{"formula": "NbCaSbO₆", "sg": "Cm", "xc": "optPBE-vdW", "bulk modulus [GPa]": 91}
{"formula": "AgCu", "sg": "Pmmn", "xc": "AM05", "volume [Å³ per atom]": 14}
{"formula": "Ba6Se3TeS2", "sg": "C2/m", "xc": "HSE06", "theoretical band gap [eV]": 2.7}
{"formula": "gadolinium arsenate (GdAsO₄)", "sg": "I4₁/amd", "measured": "highest zone-centre phonon 887 cm⁻¹ (polarised Raman)", "xc": "r²SCAN", "remark": "without LO-TO splitting", "highest zone-center phonon [cm⁻¹]": 877}
{"formula": "CuIrW₂", "sg": "Cmmm", "xc": "LDA", "remark": "doubtful", "mean Fermi velocity [10⁵ m/s]": 4.497}
{"formula": "Ca2VO4", "sg": "I4/mmm", "xc": "rMS-RPBEl", "density of states within about 0.2 eV of the Fermi level [states/eV per atom]": 0.293, "spin polarisation near the Fermi level [%]": 95.10, "largest spin moment on one atom [μB]": 0.981}
{"formula": "PtO2", "sg": "P-3m1", "case": "on the lattice of NiO2", "measured": "PtO2 (P-3m1): band gap 1.8 eV (nanostructure, quoted from Jin et al.)", "xc": "HSE06+D3", "theoretical band gap [eV]": 3.4}
{"formula": "AgWTaTi", "sg": "P4mm", "xc": "PBEsol", "density of states within about 0.2 eV of the Fermi level [states/eV per atom]": 0.962, "mean Fermi velocity [10⁵ m/s]": 3.339, "shear modulus (Hill average) [GPa]": 51.40, "Young's modulus (Hill average) [GPa]": 140.6, "elastic constant C11 [GPa]": 262.9, "elastic constant C12 [GPa]": 169.1}
{"formula": "Rb₄CsI₂Cl₃", "sg": "Immm", "xc": "r²SCAN+D3(BJ)-ATM", "formation energy [eV per atom]": -2.1}
{"formula": "RbVBr6", "sg": "C2/m", "case": "on the lattice of RbVCl6", "xc": "r²SCAN", "remark": "without LO-TO splitting", "highest zone-center phonon [cm⁻¹]": 245}
{"formula": "NdRh2Pt3", "sg": "Cmmm", "xc": "HSE06", "spin polarisation near the Fermi level [%]": 1.58, "largest spin moment on one atom [μB]": 3.027}
{"formula": "LuYLi₆As₄", "sg": "C2/m", "case": "(100) plane strained biaxially by +3%, remaining dimensions unchanged", "xc": "PET-OMat-S (machine-learned potential)", "lowest optical phonon at the zone centre (negative if imaginary) [cm⁻¹]": 72.27}
{"formula": "Mn₂YGeSi", "sg": "I4mm", "xc": "rMS-RPBEl", "density of states within about 0.2 eV of the Fermi level [states/eV per atom]": 0.541, "spin polarisation near the Fermi level [%]": -38.80, "largest spin moment on one atom [μB]": 2.311}
{"formula": "BeCd₃SeTe₃", "sg": "R3m", "xc": "PBEsol", "formation energy [eV per atom]": -0.4}
{"formula": "SnAu₆W", "sg": "P4/mmm", "xc": "PET-OMat-S (machine-learned potential)", "remark": "without LO-TO splitting", "highest zone-center phonon [cm⁻¹]": 130}
{"formula": "silicon monosulfide (SiS)", "sg": "Cmc2₁", "xc": "r²SCAN+rVV10", "theoretical band gap [eV]": 0.2}
{"formula": "Hf3Zr", "sg": "Pmm2", "case": "on the lattice of Sc3Zr", "xc": "r²SCAN", "mean distance to the nearest neighbour [Å]": 3.196, "mean distance from the Hf site to its 12 nearest neighbours [Å]": 3.251}
{"formula": "CaMg2Bi2", "sg": "P-3m1", "case": "+1.5% biaxial strain in the (0001) plane", "measured": "unstrained CaMg2Bi2 (P-3m1): thermal conductivity 2.9 W/(m K) (polycrystal, 302 K, less the electrons' part)", "xc": "r²SCAN", "lowest optical phonon at the zone centre (negative if imaginary) [cm⁻¹]": 57.43, "mean lattice thermal conductivity at 300 K [W/(m K)]": 4.298, "lattice thermal conductivity across the c axis at 300 K [W/(m K)]": 4.402, "lattice thermal conductivity along the c axis at 300 K [W/(m K)]": 4.090, "mean lattice thermal conductivity at 300 K with a single isotope of each element [W/(m K)]": 4.322}
{"formula": "GaPtNiCa₂", "sg": "Cm", "xc": "r²SCAN", "density of states within about 0.4 eV of the Fermi level [states/eV per atom]": 0.480, "highest zone-centre vibration of the computed cell [cm⁻¹]": 234.9, "energy of mixing from Ca2Ni2Ga and Ca2Pt2Ga in the Immm structure [meV/atom]": -17.70}
{"formula": "Hg₂SSe", "sg": "I4̄2d", "xc": "Stillinger-Weber (force field)", "lowest optical phonon at the zone centre (negative if imaginary) [cm⁻¹]": 67.39}
{"formula": "cuprous chromite (CuCrO₂)", "sg": "Cmcm", "case": "uniaxial [100] strain of +1.5%", "xc": "PBEsol", "longest distance from Cu to its first shell of neighbours [Å]": 1.833, "mean transverse strain [%]": -0.310}
{"formula": "CdZn₃Mg₂Se₄Te₂", "sg": "P1", "xc": "r²SCAN", "remark": "without LO-TO splitting", "highest zone-center phonon [cm⁻¹]": 289}
{"formula": "NbSi₅C₆", "sg": "P3m1", "xc": "MS-B86bl", "formation energy [eV per atom]": -0.1}
{"formula": "ThAg₂Br₆", "sg": "P3̄1m", "xc": "MACE-MPA-0+D3(BJ) (machine-learned potential)", "remark": "without LO-TO splitting", "highest zone-center phonon [cm⁻¹]": 177}
{"formula": "Zn₃Hg₂STe₄", "sg": "R3m", "xc": "HSE06", "theoretical band gap [eV]": 0.5}
{"formula": "KSbO₂", "sg": "C2/c", "xc": "r²SCAN", "formation energy [eV per atom]": -1.7}
{"formula": "Zr2VC3", "sg": "P-3m1", "xc": "HSE06", "theoretical band gap [eV]": 0.0}
{"formula": "3R-WSe2", "sg": "R3m", "case": "+1% biaxial strain in the (0001) plane", "measured": "unstrained WSe2 (hexagonal, P63/mmc): density 9 g/cm³", "xc": "rev-vdW-DF2", "lattice constant a [Å]": 3.334, "lattice constant c [Å]": 19.51, "density [g/cm³]": 9.062, "mean distance to the nearest neighbour [Å]": 2.545, "shortest distance from Se to its first shell of neighbours [Å]": 2.544, "longest distance from Se to its first shell of neighbours [Å]": 2.545}
{"formula": "Nb₄Se₇S", "sg": "P3m1", "xc": "LDA", "remark": "doubtful: it includes the strain energy of another functional's geometry", "formation energy [eV per atom]": -0.9}
{"formula": "Pb2SSe", "sg": "I-42d", "xc": "PET-OMat-S (machine-learned potential)", "remark": "without LO-TO splitting", "highest zone-center phonon [cm⁻¹]": 186}
{"formula": "IrAgRb₂Cl₆", "sg": "I4/m", "xc": "HSE06", "remark": "without LO-TO splitting", "highest zone-center phonon [cm⁻¹]": 329}
{"formula": "SnInAuAg₃", "sg": "P3m1", "xc": "HSE06", "theoretical band gap [eV]": 0.0}